First-principles data

Task: estimate the PET-OMAD-S+D3(BJ) (machine-learned potential) result for Ba4SSe3 (Cmmm).
Answer: volume per atom 33.1 Å³ per atom

Q: What does PBEsol+DMFT give for HfV4 (C2/m)?
A: The long-time d-shell moment in the paramagnet (maximum over sites) is 0.391 Bohr magnetons, the highest instantaneous on-site magnetic moment of the d electrons is 1.952 Bohr magnetons and the quasiparticle mass enhancement is 1.337.

Task: estimate the HSE06 result for CaSr4 (R-3m) (constrained to the BaSr4 lattice).
Answer: theoretical energy gap 0.00 eV

Task: estimate the r2SCAN result for Sn3Pb5O12 (P1) (biaxially strained by +0.5% in the (001) plane).
Answer: softest optical mode frequency at q = 0 (negative if unstable) 43.81 1/cm

Q: What does r2SCAN give for full-Heusler MnFe2Si (+2.4% [110]/[001] shear strain)?
A: The softest optical mode frequency at q = 0 (negative if unstable) is 255.3 1/cm.

Q: What does HSE06 give for ZnHg3Te4 (R3m) (on the lattice of ZnCd3Te4)?
A: The theoretical minimum vertical band gap is 0.276 eV.

Task: estimate the PET-OMAD-S (machine-learned potential) result for In2Al4P3As3 (P3m1) (+2% biaxial strain in the (0001) plane, other dimensions held).
Answer: ΔE vs. the undeformed cell 9.339 meV per atom and direction-averaged in-plane stress σip (positive for tension) 3.060 GPa

Q: What does MACE-MPA-0 (machine-learned potential) give for Ru2PtNi (Cmmm) (biaxially strained by +0.8% in the (100) plane)?
A: The ΔE vs. the undeformed cell is 2.584 meV per atom and the direction-averaged in-plane stress σip (positive for tension) is 3.722 GPa.

Q: What does RS-DDH give for MgO2 (Pa-3) (-0.5% biaxial strain in the (001) plane)?
A: The theoretical minimum vertical band gap is 8.333 eV.
When MgO2 (Pa-3) is measured, the optical gap is 4.41 eV (nanostructure, UV-Vis absorption).

Q: What does r2SCAN give for V5Sn (Cmmm)?
A: The softest optical mode frequency at q = 0 (negative if unstable) is 131.7 1/cm.

Q: What does r2SCAN+D3(BJ)-ATM give for Cd2GeSe4 (I-42m)?
A: The one-third of the trace of the high-frequency dielectric tensor is 6.142 and the n_avg (long-wavelength limit, mean over directions) is 2.478.

Task: estimate the PBEsol result for VRh2Ga (Fm-3m).
Answer: N(E) within ~0.2 eV of EF 1.353 states/eV per atom, average Fermi velocity 1.769 10⁵ m/s, spin polarization ratio near the Fermi energy 63.43 % and max. atomic spin moment ms 1.130 Bohr magnetons

Task: estimate the r2SCAN result for SrAgSn3 (I4mm).
Answer: theoretical energy gap 0.00 eV

Q: What does r2SCAN give for Ga2AlP3 (P3m1)?
A: The volume per atom is 20.3 Å³ per atom.

Q: What does rigid-ion Morse (force field) give for Zr3TiO8 (P-43m) (biaxially strained by -1.6% in the (001) plane)?
A: The volume per atom is 10.8 Å³ per atom.

Q: What does r2SCAN give for Al5C3N (P63mc)?
A: The softest optical mode frequency at q = 0 (negative if unstable) is 84.47 1/cm, the one-third of the trace of the high-frequency dielectric tensor is 6.477 and the n_avg (long-wavelength limit, mean over directions) is 2.545.